DFT results

Within GFN1-xTB (tight binding), As4 B1 Ga2 In1 in No. 156 is found to have a Hill shear modulus of 26.45 GPa, a Hill-averaged Young's modulus of 70.80 GPa, an elastic stiffness c11 of 101.5 GPa, an elastic stiffness c12 of 58.18 GPa, an elastic stiffness c13 of 45.12 GPa and an elastic stiffness c33 of 165.3 GPa.
HfZrTiN3 in P3m1 was studied in SevenNet-0 (machine-learned potential), where its Hill shear modulus equals 106.7 GPa, its Hill-averaged Young's modulus equals 282.8 GPa, its elastic stiffness c11 equals 410.9 GPa, its elastic stiffness c12 equals 195.3 GPa, its elastic stiffness c13 equals 217.9 GPa and its elastic stiffness c33 equals 347.7 GPa.
As measured, unstrained AlAs (F-43m) has a shear modulus of 44 GPa and a Young's modulus of 116 GPa. WZ AlAs (at the lattice parameters of GaAs) was studied in DFT (PBEsol), where its Hill shear modulus equals 37.88 GPa, its Hill-averaged Young's modulus equals 96.60 GPa, its elastic stiffness c11 equals 127.7 GPa, its elastic stiffness c12 equals 49.89 GPa and its elastic stiffness c13 equals 35.91 GPa.
Mn9PtNi2 in P4/mmm was studied in PET-OMat-S (machine-learned potential) (remark: not the ground state), where its Hill shear modulus equals 95.68 GPa, its Hill-averaged Young's modulus equals 235.8 GPa, its elastic stiffness c11 equals 229.0 GPa, its elastic stiffness c12 equals 111.2 GPa, its elastic stiffness c13 equals 105.1 GPa and its elastic stiffness c33 equals 220.9 GPa.
Within MACE-MPA-0 (machine-learned potential), Ge2 Si4 Ta2 Zr1 in No. 5 is found to have a Hill shear modulus of 116.4 GPa, a Hill-averaged Young's modulus of 289.9 GPa, a ν (Hill average) of 0.245, a longitudinal wave velocity of the polycrystalline aggregate of 6.388 km/s, a speed of sound (shear waves, polycrystal) of 3.713 km/s and an elastic Debye temperature θ$_D$ of 491.6 K.
Ag1 B1 Ge1 in No. 194 was studied in MACE-MPA-0 (machine-learned potential) (remark: doubtful: it relaxed to a cell whose proportions differ from the given one's by over 8%), where its Hill shear modulus equals 18.92 GPa, its Hill-averaged Young's modulus equals 53.74 GPa, its elastic stiffness c11 equals 212.9 GPa, its elastic stiffness c12 equals 144.7 GPa, its elastic stiffness c13 equals 66.38 GPa and its elastic stiffness c33 equals 119.0 GPa.
Ge1 Pd1 Ru1 Si1 in No. 31 was studied in PET-OMat-S (machine-learned potential), where its Hill shear modulus equals 80.45 GPa and its Hill-averaged Young's modulus equals 208.2 GPa.
Experimentally, GaSb (F-43m) has a shear modulus of 34.2 GPa (isotropic average of measured elastic constants), a Young's modulus of 85 GPa (polycrystal, 298 K), a C11 of 88.3 GPa (zincblende, 300 K), a C12 of 40.4 GPa (ZnS type, single crystal, adiabatic) and a C44 of 43.3 GPa (single crystal, 298 K, adiabatic). Within DFT (r2SCAN), zinc-blende GaSb in No. 216 is found to have a Hill shear modulus of 31.86 GPa, a Hill-averaged Young's modulus of 79.32 GPa, an elastic stiffness c11 of 83.11 GPa, an elastic stiffness c12 of 36.19 GPa and an elastic stiffness c44 of 39.10 GPa.
Experiment gives BaTiO3 (Pm-3m) a Young's modulus of 120 GPa (cubic, ceramic, above Tc), a C11 of 214 GPa (cubic), a C12 of 140 GPa (cubic) and a C44 of 119 GPa (cubic). Experiment gives BaTiO3 (tetragonal, P4mm) a shear modulus of 67 GPa (polycrystal, 293 K, isotropic average from single-crystal data). cubic perovskite BaTiO$_3$ was studied in DFT (PBEsol), where its Hill shear modulus equals 116.5 GPa, its Hill-averaged Young's modulus equals 287.1 GPa, its elastic stiffness c11 equals 314.7 GPa, its elastic stiffness c12 equals 110.5 GPa and its elastic stiffness c44 equals 127.2 GPa.
Within SevenNet-l3i5 (machine-learned potential), Ge1 Hf1 Se8 Zr2 in No. 111 is found to have a Hill shear modulus of 12.90 GPa, a Hill-averaged Young's modulus of 36.74 GPa, an elastic stiffness c11 of 104.2 GPa, an elastic stiffness c12 of 70.05 GPa, an elastic stiffness c13 of 66.07 GPa and an elastic stiffness c33 of 111.3 GPa.
When Cu (Fm-3m) is measured, the shear modulus is 48 GPa (fcc), the Young's modulus is 130 GPa (fcc, 298 K), the C11 is 169 GPa (cubic, 298 K), the C12 is 121.4 GPa (fcc) and the C44 is 75.4 GPa (cubic, single crystal, 298 K). fcc Cu was studied in GFN1-xTB (tight binding), where its Hill shear modulus equals 19.25 GPa, its Hill-averaged Young's modulus equals 53.04 GPa, its elastic stiffness c11 equals 87.77 GPa, its elastic stiffness c12 equals 64.19 GPa and its elastic stiffness c44 equals 26.74 GPa.
Hf1 N2 W1 in No. 187 was studied in SevenNet-0 (machine-learned potential), where its Hill shear modulus equals 73.25 GPa, its Hill-averaged Young's modulus equals 202.5 GPa, its elastic stiffness c11 equals 411.7 GPa, its elastic stiffness c12 equals 263.3 GPa, its elastic stiffness c13 equals 193.0 GPa and its elastic stiffness c33 equals 453.8 GPa.
Within MACE-MPA-0 (machine-learned potential), Ba2 O6 Sn1 Zr1 in No. 123 is found to have a Hill shear modulus of 82.25 GPa, a Hill-averaged Young's modulus of 206.5 GPa, a ν (Hill average) of 0.255, a longitudinal wave velocity of the polycrystalline aggregate of 6.250 km/s, a speed of sound (shear waves, polycrystal) of 3.583 km/s and an elastic Debye temperature θ$_D$ of 480.0 K.
As measured, CdSnO3 (perovskite structure, Pnma) has a longitudinal speed of sound of 6.33 km/s (polycrystal) and a transverse speed of sound of 3.38 km/s (polycrystal). CdSnO3 in R3c was studied in SevenNet-0 (machine-learned potential), where its Hill shear modulus equals 62.90 GPa, its Hill-averaged Young's modulus equals 165.3 GPa, its energy relative to the R$\bar{3}$ phase equals 27.02 meV per atom, its ν (Hill average) equals 0.314, its longitudinal wave velocity of the polycrystalline aggregate equals 5.708 km/s and its speed of sound (shear waves, polycrystal) equals 2.973 km/s.
ordered Mg$_{0.5}$Zn$_{0.5}$SnO$_3$ in No. 146 was studied in rigid-ion Morse (force field), where its Hill shear modulus equals 64.37 GPa, its Hill-averaged Young's modulus equals 168.8 GPa, its elastic stiffness c11 equals 288.2 GPa, its elastic stiffness c12 equals 115.1 GPa, its elastic stiffness c13 equals 81.46 GPa and its elastic stiffness c33 equals 228.0 GPa.
Hf3 N8 Si3 in No. 174 was studied in MACE-MPA-0 (machine-learned potential), where its Hill shear modulus equals 18.59 GPa, its Hill-averaged Young's modulus equals 53.41 GPa, its elastic stiffness c11 equals 166.3 GPa, its elastic stiffness c12 equals 156.0 GPa, its elastic stiffness c13 equals 91.55 GPa and its elastic stiffness c33 equals 251.4 GPa.
Within MACE-MPA-0 (machine-learned potential), Co1 Rh1 in No. 187 is found to have a Hill shear modulus of 116.6 GPa, a Hill-averaged Young's modulus of 298.6 GPa, an elastic stiffness c11 of 406.5 GPa, an elastic stiffness c12 of 157.2 GPa, an elastic stiffness c13 of 125.8 GPa and an elastic stiffness c33 of 405.8 GPa.
Ge1 O4 Zr1 in No. 14 was studied in MACE-MPA-0 (machine-learned potential), where its Hill shear modulus equals 94.75 GPa, its Hill-averaged Young's modulus equals 242.6 GPa, its ν (Hill average) equals 0.280, its longitudinal wave velocity of the polycrystalline aggregate equals 7.503 km/s, its speed of sound (shear waves, polycrystal) equals 4.145 km/s and its elastic Debye temperature θ$_D$ equals 610.4 K.
SiGe in R-3m was studied in LAK, where its Hill shear modulus equals 64.70 GPa, its Hill-averaged Young's modulus equals 153.4 GPa, its elastic stiffness c11 equals 175.3 GPa, its elastic stiffness c12 equals 39.21 GPa and its elastic stiffness c13 equals 29.97 GPa.
Within PBE+D3(BJ), InGaTe2 in P-6m2 is found to have a Hill shear modulus of 15.22 GPa, a Hill-averaged Young's modulus of 38.01 GPa, an elastic stiffness c11 of 60.72 GPa, an elastic stiffness c12 of 17.76 GPa, an elastic stiffness c13 of 10.36 GPa and an elastic stiffness c33 of 37.16 GPa.
In experiments on Si (Fd-3m), the Young's modulus is 169 GPa (single crystal, bulk crystal), the microindentation hardness is 1150 kgf/mm², or 11.28 GPa and the longitudinal speed of sound is 9.04 km/s. In experiments on Si (diamond cubic, Fd-3m), the shear modulus is 63.7 GPa (300 K, square root of c44(c11-c12)/2 from single-crystal constants). In experiments on Si (diamond, Fd-3m), the Poisson's ratio is 0.27 (single crystal, 300 K). Si-III was studied in DFT (LDA), where its Hill shear modulus equals 67.75 GPa, its Hill-averaged Young's modulus equals 163.7 GPa, its energy relative to the diamond cubic phase equals 135.4 meV per atom, its ν (Hill average) equals 0.208, its Vickers hardness H$_V$ from an empirical formula equals 10.23 GPa and its longitudinal wave velocity of the polycrystalline aggregate equals 8.341 km/s.
In experiments on InP (F-43m), the shear modulus is 33 GPa, the Young's modulus is 86 GPa, the C11 is 101.1 GPa, the C12 is 56.1 GPa (298 K) and the C44 is 46 GPa (single crystal, 298 K). zinc-blende InP in F-43m was studied in optB88-vdW, where its Hill shear modulus equals 30.20 GPa, its Hill-averaged Young's modulus equals 77.55 GPa, its elastic stiffness c11 equals 85.98 GPa, its elastic stiffness c12 equals 46.84 GPa and its elastic stiffness c44 equals 40.39 GPa.
In the lab, TiB2 (P6/mmm) shows a shear modulus of 259 GPa (hexagonal, average shear modulus), a Young's modulus of 570 GPa (ceramic, 298 K), a C11 of 654.5 GPa (single crystal, 300 K, rectangular parallelepiped resonance), a C12 of 49 GPa (by resonant ultrasound spectroscopy, on a single crystal), a C13 of 93 GPa (single crystal, dynamic resonance) and a C33 of 440 GPa (hexagonal, single crystal, 298 K). AlB2-type TiB$_2$ in No. 191 was studied in SevenNet-l3i5 (machine-learned potential), where its Hill shear modulus equals 179.8 GPa, its Hill-averaged Young's modulus equals 435.6 GPa, its elastic stiffness c11 equals 556.1 GPa, its elastic stiffness c12 equals 154.7 GPa, its elastic stiffness c13 equals 138.0 GPa and its elastic stiffness c33 equals 349.2 GPa.
zinc-blende Sn$_{0.5}$Ge$_{0.5}$ was studied in DFT (PBE), where its Hill shear modulus equals 28.28 GPa, its Hill-averaged Young's modulus equals 70.18 GPa, its elastic stiffness c11 equals 72.49 GPa, its elastic stiffness c12 equals 31.50 GPa and its elastic stiffness c44 equals 35.08 GPa.
ordered MoS$_{0.75}$Te$_{1.25}$ in No. 156 was studied in rVV10, where its Hill shear modulus equals 30.11 GPa, its Hill-averaged Young's modulus equals 74.35 GPa, its elastic stiffness c11 equals 141.5 GPa, its elastic stiffness c12 equals 35.16 GPa, its elastic stiffness c13 equals 14.81 GPa and its elastic stiffness c33 equals 56.35 GPa.
Ag1 In2 Li1 Pt4 in No. 123 was studied in PET-OMat-S (machine-learned potential), where its Hill shear modulus equals 50.70 GPa, its Hill-averaged Young's modulus equals 135.5 GPa, its elastic stiffness c11 equals 185.5 GPa, its elastic stiffness c12 equals 109.4 GPa, its elastic stiffness c13 equals 116.1 GPa and its elastic stiffness c33 equals 187.1 GPa.
Within SevenNet-l3i5 (machine-learned potential), ordered Mg$_{0.4}$Zn$_{0.6}$O in No. 8 is found to have a Hill shear modulus of 41.29 GPa and a Hill-averaged Young's modulus of 111.5 GPa.
Within SevenNet-l3i5 (machine-learned potential), Fe2 Hf1 O6 Pb1 in No. 146 is found to have a Hill shear modulus of 48.00 GPa, a Hill-averaged Young's modulus of 127.3 GPa, an elastic stiffness c11 of 231.1 GPa, an elastic stiffness c12 of 116.3 GPa, an elastic stiffness c13 of 68.35 GPa and an elastic stiffness c33 of 161.5 GPa.
Bi1 Ca2 in No. 139 was studied in PET-MAD-S 1.6 (machine-learned potential), where its Hill shear modulus equals 24.93 GPa, its Hill-averaged Young's modulus equals 59.04 GPa, its elastic stiffness c11 equals 58.61 GPa, its elastic stiffness c12 equals 13.36 GPa, its elastic stiffness c13 equals 13.92 GPa and its elastic stiffness c33 equals 84.51 GPa.
Mg1 N2 Pb1 in No. 166 was studied in PET-OMat-S+D3(BJ) (machine-learned potential), where its Hill shear modulus equals 92.08 GPa, its Hill-averaged Young's modulus equals 226.3 GPa, its elastic stiffness c11 equals 300.1 GPa, its elastic stiffness c12 equals 92.48 GPa, its elastic stiffness c13 equals 54.10 GPa and its elastic stiffness c33 equals 258.8 GPa.
Within SevenNet-0 (machine-learned potential), Ca2CdZnO4 in P4/mmm is found to have a Hill shear modulus of 57.57 GPa, a Hill-averaged Young's modulus of 148.0 GPa, an elastic stiffness c11 of 183.6 GPa, an elastic stiffness c12 of 80.50 GPa, an elastic stiffness c13 of 77.07 GPa and an elastic stiffness c33 of 196.1 GPa.
ordered In$_{0.6}$Al$_{0.4}$P$_{0.8}$Sb$_{0.2}$ in No. 8 was studied in PET-OMAD-S (machine-learned potential), where its Hill shear modulus equals 31.22 GPa, its Hill-averaged Young's modulus equals 80.58 GPa, its ν (Hill average) equals 0.290, its Vickers hardness H$_V$ from an empirical formula equals 4.715 GPa, its longitudinal wave velocity of the polycrystalline aggregate equals 4.960 km/s and its speed of sound (shear waves, polycrystal) equals 2.696 km/s.